Computed values

We ran r2SCAN on MnFeIr6 (P4/mmm, No. 123) and found that its field gradient Vzz (Mn) is -1.09 ×10²¹ V/m², its field gradient's asymmetry (Mn) is 0.00, its quadrupole coupling size (Mn) is 8.70 MHz, its highest NQR line (Mn) is 2.61 MHz, its field gradient Vzz (Fe) is -0.58 ×10²¹ V/m² and its field gradient's asymmetry (Fe) is 0.00. We ran r2SCAN on AgSbTeO6 (P-31c) and found that its field gradient Vzz (Te) is 4.82 ×10²¹ V/m², its field gradient's asymmetry (Te) is 0.00, its field gradient Vzz (O) is -11.1 ×10²¹ V/m², its field gradient's asymmetry (O) is 0.92, its quadrupole coupling size (O) is 6.85 MHz and its highest NQR line (O) is 1.84 MHz. When AgVS2 (P-6m2) is calculated with r2SCAN, the field gradient Vzz (Ag) is -18.5 ×10²¹ V/m², the field gradient's asymmetry (Ag) is 0.00, the field gradient Vzz (V) is -3.78 ×10²¹ V/m², the field gradient's asymmetry (V) is 0.60, the quadrupole coupling size (V) is 4.75 MHz and the highest NQR line (V) is 0.978 MHz. Experimentally, CuAl2 (I4/mcm) has a field gradient asymmetry of 0.413 (for Al, at room temperature, by nuclear magnetic resonance, on a polycrystal). We ran r2SCAN on theta-copper dialuminide (I4/mcm, No. 140) and found that its field gradient Vzz (Cu) is -3.05 ×10²¹ V/m², its field gradient's asymmetry (Cu) is 0.00, its quadrupole coupling size (Cu) is 16.2 MHz, its highest NQR line (Cu) is 8.11 MHz, its field gradient Vzz (Al) is -0.84 ×10²¹ V/m² and its field gradient's asymmetry (Al) is 0.20. When Tl2PdPt3S6 (P-3m1) is calculated with r2SCAN, the field gradient Vzz (Tl) is -20.0 ×10²¹ V/m², the field gradient's asymmetry (Tl) is 0.00, the field gradient Vzz (S) is -5.40 ×10²¹ V/m², the field gradient's asymmetry (S) is 0.21, the quadrupole coupling size (S) is 9.06 MHz and the highest NQR line (S) is 4.57 MHz. When BaAgZnIn2 (Imm2, No. 44) is calculated with r2SCAN, the field gradient Vzz (Ba) is -2.38 ×10²¹ V/m², the field gradient's asymmetry (Ba) is 0.99, the quadrupole coupling size (Ba) is 13.6 MHz, the highest NQR line (Ba) is 7.81 MHz, the field gradient Vzz (Ag) is 3.01 ×10²¹ V/m² and the field gradient's asymmetry (Ag) is 0.31. When Cs2HgGeTe4 (I-42m, No. 121) is calculated with r²SCAN+rVV10, the field gradient Vzz (Cs) is 8.92 ×10²¹ V/m², the field gradient's asymmetry (Cs) is 0.49, the quadrupole coupling size (Cs) is 0.739 MHz, the highest NQR line (Cs) is 0.154 MHz, the field gradient Vzz (Ge) is -1.59 ×10²¹ V/m² and the field gradient's asymmetry (Ge) is 0.00. We ran r²SCAN+U on UWO5 (P2221) and found that its field gradient Vzz (W) is 39.9 ×10²¹ V/m² and its field gradient's asymmetry (W) is 0.31. When Li2CePN (I4/mcm) is calculated with r2SCAN, the field gradient Vzz (N) is -1.61 ×10²¹ V/m², the field gradient's asymmetry (N) is 0.00, the quadrupole coupling size (N) is 0.797 MHz and the highest NQR line (N) is 0.598 MHz. When DyNi4Cd (F-43m, No. 216) is calculated with r2SCAN, the field gradient Vzz (Dy) is 0.00 ×10²¹ V/m², the field gradient Vzz (Ni) is -1.69 ×10²¹ V/m², the field gradient's asymmetry (Ni) is 0.00, the quadrupole coupling size (Ni) is 6.63 MHz, the highest NQR line (Ni) is 3.31 MHz and the field gradient Vzz (Cd) is 0.00 ×10²¹ V/m². We ran r2SCAN on Ti4SiP (P4/mcc, No. 124) and found that its field gradient Vzz (P) is 8.24 ×10²¹ V/m² and its field gradient's asymmetry (P) is 0.00. We ran r2SCAN on Ca3Au4Sn (R-3m, No. 166) and found that its field gradient Vzz (Sn) is 3.37 ×10²¹ V/m² and its field gradient's asymmetry (Sn) is 0.00. We ran r2SCAN on Sc3Ga3Al2 (Cmcm, No. 63) and found that its field gradient Vzz (Al) is 1.24 ×10²¹ V/m², its field gradient's asymmetry (Al) is 0.50, its quadrupole coupling size (Al) is 4.39 MHz and its highest NQR line (Al) is 1.26 MHz. We ran r2SCAN on La2Rh3ZnSn4 (P-4m2, No. 115) and found that its field gradient Vzz (La) is 5.67 ×10²¹ V/m², its field gradient's asymmetry (La) is 0.72, its quadrupole coupling size (La) is 28.2 MHz, its highest NQR line (La) is 5.71 MHz, its field gradient Vzz (Zn) is -1.53 ×10²¹ V/m² and its field gradient's asymmetry (Zn) is 0.00. We ran r²SCAN+U on BiCrSnO6 (P42nm, No. 102) and found that its field gradient Vzz (Bi) is 13.2 ×10²¹ V/m², its field gradient's asymmetry (Bi) is 0.89, its quadrupole coupling size (Bi) is 134 MHz, its highest NQR line (Bi) is 20.9 MHz, its field gradient Vzz (Cr) is 1.25 ×10²¹ V/m² and its field gradient's asymmetry (Cr) is 0.42. We ran r²SCAN+rVV10 on Y3ZnTe (C2/m, No. 12) and found that its field gradient Vzz (Zn) is -3.60 ×10²¹ V/m², its field gradient's asymmetry (Zn) is 0.62, its quadrupole coupling size (Zn) is 10.6 MHz, its highest NQR line (Zn) is 3.00 MHz, its field gradient Vzz (Te) is 6.78 ×10²¹ V/m² and its field gradient's asymmetry (Te) is 0.22. When BaMgIn2Ga2 (P-3m1, No. 164) is calculated with r2SCAN, the field gradient Vzz (Ga) is 2.57 ×10²¹ V/m², the field gradient's asymmetry (Ga) is 0.00, the quadrupole coupling size (Ga) is 10.6 MHz and the highest NQR line (Ga) is 5.32 MHz. When Lu3Rh9Sn3Si2 (P-62m, No. 189) is calculated with r2SCAN, the field gradient Vzz (Si) is -2.28 ×10²¹ V/m² and the field gradient's asymmetry (Si) is 0.00. We ran r2SCAN on ZrV2Mn3 (P4/mmm, No. 123) and found that its field gradient Vzz (Zr) is -7.99 ×10²¹ V/m², its field gradient's asymmetry (Zr) is 0.00, its quadrupole coupling size (Zr) is 34.0 MHz, its highest NQR line (Zr) is 10.2 MHz, its field gradient Vzz (V) is 0.86 ×10²¹ V/m² and its field gradient's asymmetry (V) is 0.00. When ZrTiRu (Cmcm, No. 63) is calculated with r2SCAN, the field gradient Vzz (Zr) is -3.38 ×10²¹ V/m², the field gradient's asymmetry (Zr) is 0.88, the quadrupole coupling size (Zr) is 14.4 MHz, the highest NQR line (Zr) is 3.88 MHz, the field gradient Vzz (Ti) is 2.58 ×10²¹ V/m² and the field gradient's asymmetry (Ti) is 0.35. We ran r²SCAN+rVV10 on CH6F6N3P (R-3m) and found that its field gradient Vzz (C) is 2.65 ×10²¹ V/m², its field gradient's asymmetry (C) is 0.00, its field gradient Vzz (H) is 3.64 ×10²¹ V/m², its field gradient's asymmetry (H) is 0.18, its quadrupole coupling size (H) is 0.252 MHz and its highest NQR line (H) is 0.200 MHz. When HfCoAl4 (Pmma, No. 51) is calculated with r2SCAN, the field gradient Vzz (Hf) is 15.3 ×10²¹ V/m², the field gradient's asymmetry (Hf) is 0.71, the quadrupole coupling size (Hf) is 1248 MHz, the highest NQR line (Hf) is 253 MHz, the field gradient Vzz (Co) is -2.70 ×10²¹ V/m² and the field gradient's asymmetry (Co) is 0.16. We ran r²SCAN+rVV10 on BaAl4Se7 (Pmn21, No. 31) and found that its field gradient Vzz (Ba) is 3.28 ×10²¹ V/m², its field gradient's asymmetry (Ba) is 0.29, its quadrupole coupling size (Ba) is 18.7 MHz and its highest NQR line (Ba) is 9.49 MHz. We ran r²SCAN+rVV10 on CsTl5Bi2 (Immm, No. 71) and found that its field gradient Vzz (Cs) is -5.27 ×10²¹ V/m², its field gradient's asymmetry (Cs) is 0.30, its quadrupole coupling size (Cs) is 0.437 MHz, its highest NQR line (Cs) is 0.093 MHz, its field gradient Vzz (Bi) is 19.2 ×10²¹ V/m² and its field gradient's asymmetry (Bi) is 0.82. When NpCuPO (P4/nmm, No. 129) is calculated with r2SCAN, the field gradient Vzz (O) is -0.78 ×10²¹ V/m², the field gradient's asymmetry (O) is 0.17, the quadrupole coupling size (O) is 0.486 MHz and the highest NQR line (O) is 0.145 MHz. We ran r²SCAN+U on K2RhNp3O12 (P1) and found that its field gradient Vzz (Rh) is -15.2 ×10²¹ V/m² and its field gradient's asymmetry (Rh) is 0.25. When K2ReO4 (C2/m, No. 12) is calculated with r2SCAN, the field gradient Vzz (Re) is 12.1 ×10²¹ V/m², the field gradient's asymmetry (Re) is 0.82, the quadrupole coupling size (Re) is 566 MHz and the highest NQR line (Re) is 154 MHz. We ran r2SCAN on cubic double perovskite Rb2KBiF6 and found that its field gradient Vzz (Rb) is 0.00 ×10²¹ V/m², its field gradient Vzz (K) is 0.00 ×10²¹ V/m², its field gradient Vzz (Bi) is 0.00 ×10²¹ V/m², its field gradient Vzz (F) is 2.76 ×10²¹ V/m² and its field gradient's asymmetry (F) is 0.00. We ran r²SCAN+rVV10 on InSbTe3 (R3m, No. 160) and found that its field gradient Vzz (In) is 4.33 ×10²¹ V/m², its field gradient's asymmetry (In) is 0.00, its quadrupole coupling size (In) is 80.7 MHz, its highest NQR line (In) is 13.5 MHz, its field gradient Vzz (Sb) is 0.37 ×10²¹ V/m² and its field gradient's asymmetry (Sb) is 0.00. We ran r²SCAN+U on PbMn3(BO3)4 (R32, No. 155) and found that its field gradient Vzz (Pb) is -8.90 ×10²¹ V/m², its field gradient's asymmetry (Pb) is 0.00, its field gradient Vzz (Mn) is -5.30 ×10²¹ V/m², its field gradient's asymmetry (Mn) is 0.12, its quadrupole coupling size (Mn) is 42.3 MHz and its highest NQR line (Mn) is 12.7 MHz. We ran r²SCAN+rVV10 on RbAg4Br7 (Immm) and found that its field gradient Vzz (Rb) is -0.82 ×10²¹ V/m², its field gradient's asymmetry (Rb) is 0.24, its quadrupole coupling size (Rb) is 2.63 MHz and its highest NQR line (Rb) is 1.33 MHz. We ran r²SCAN+U on MgMnGe2O6 (P21/c, No. 14) and found that its field gradient Vzz (Mg) is -2.38 ×10²¹ V/m², its field gradient's asymmetry (Mg) is 0.12, its quadrupole coupling size (Mg) is 11.4 MHz, its highest NQR line (Mg) is 3.42 MHz, its field gradient Vzz (Mn) is 1.59 ×10²¹ V/m² and its field gradient's asymmetry (Mn) is 0.73.